Simulation summary

| Formula | Space group | System | Functional | Result | expt. |
|---|---|---|---|---|---|
| 1T-CrTe2 | - | - | DFT (PBE) | D(EF) 0.502 states/eV per atom; mean carrier speed at the Fermi energy 5.376 10⁵ m/s; DOS spin polarization near EF 34.50 %; highest spin moment of any atom 3.339 μ_B | - |
| PtCu3Sn4 | P2/m | biaxially strained by +2% in the (010) plane, cell otherwise fixed | DFT (PBE) | nearest-neighbor distance averaged over all atoms 2.711 Å; shortest Sn–neighbor distance in the first coordination shell 2.751 Å; first-shell Sn bond distance (max.) 2.816 Å | - |
| B1 ScN | - | - | TPSS | cell volume per atom 11.5 Å^3/atom | volume 10.94 Å³/atom (diffraction) |
| In6NP3Sb2 | P3m1 | - | MACE-MPA-0 (machine-learned potential) | cell volume per atom 27.5 Å^3/atom | - |